Simulation summary

| crystal | space group | system | theory | remark | result | experiment |
|---|---|---|---|---|---|---|
| C8H18N4O6 | P21/c | P = 2 GPa | DD-PBE0 | - | calculated lowest direct bandgap 7.037 eV | - |
| Co2MnAl4 | I4mm | - | MACE-MPA-0 (machine-learned potential) | not the ground state; doubtful: it relaxed to a cell whose proportions differ from the given one's by over 8% | volume 13 Å3/atom | - |
| Cs2FeF5 | P4/mmm | in the unit cell of Rb2FeF5 | DFT (PBEsol) | - | calculated band gap 1.1 eV | - |
| BTl3Al3Sb7 | R3m | - | r2SCAN meta-GGA | - | density of states within about 0.4 eV of the Fermi energy 0.100 states/eV per atom | - |
| wurtzite CdTe | P63mc | -1.6% biaxial strain in the (10-10) plane | r2SCAN meta-GGA | - | average electron effective mass 0.10 mₑ | unstrained CdTe (F-43m): electron mass 0.11 m_e (298 K) |
| Fe2Pt5Zn | I4/mmm | - | optPBE-vdW | - | net magnetic moment μ 0.8 μ_B/atom | - |
| ordered inverse spinel zinc orthotitanate | - | (001) in-plane biaxial strain of -1.5% | DFT (PBEsol) | - | elastic strain energy 3.031 meV/atom; ⟨σ∥⟩ (tension positive) -2.930 GPa | - |
| NiAg6Al | P4/mmm | - | r2SCAN meta-GGA | - | density ρ 9.486 g/cc; average nearest-neighbour interatomic distance 2.806 Å; lattice parameter a 4.012 Å; c-axis length 7.970 Å; mean distance between the silver site and the 12 closest atoms 2.831 Å | - |
| Nb5MnRh4 | P4/mmm | - | r2SCAN meta-GGA | - | lattice parameter a 2.900 Å; c-axis length 18.32 Å; density ρ 10.04 g/cc; average nearest-neighbour interatomic distance 2.727 Å | - |
| PtPdSi2 | R3m | - | DFT (PBEsol) | - | calculated band gap 0.0 eV | - |
| TaSn3S2Se6 | P2/m | - | HSE06 hybrid DFT | doubtful: it includes the strain energy of another functional's geometry | enthalpy of formation -0.5 eV atom⁻¹ | - |
| NaBa2O6At | Fm-3m | under uniaxial strain of -2.4% in the [001] direction | HSE06 hybrid DFT | - | volume 15 Å3/atom | - |
| La3Ni2S6 | I4/mmm | - | r2SCAN meta-GGA | - | density of states within about 0.4 eV of the Fermi energy 0.450 states/eV per atom | - |
| carbon disulphide (CS2) | P42/mnm | - | DFT-LDA | doubtful | direction-averaged hole mass mh (harmonic mean) 0.923 mₑ | - |
| Br | C2/m | - | HSE06+D3(BJ) | - | calculated lowest direct bandgap 1.676 eV | - |
| chalcopyrite copper aluminium diselenide | I-42d | under uniaxial strain of -1% in the [001] direction | SevenNet-l3i5 (machine-learned potential) | - | volume 22 Å3/atom | unstrained CuAlSe2 (I-42d): volume 21.54 Å³/atom (diffraction) |